Calculated properties

- Ni2B (I4/mcm): r2SCAN+rVV10 volume 8 Å^3/atom [observed: volume 8.82 Å³/atom (diffraction)]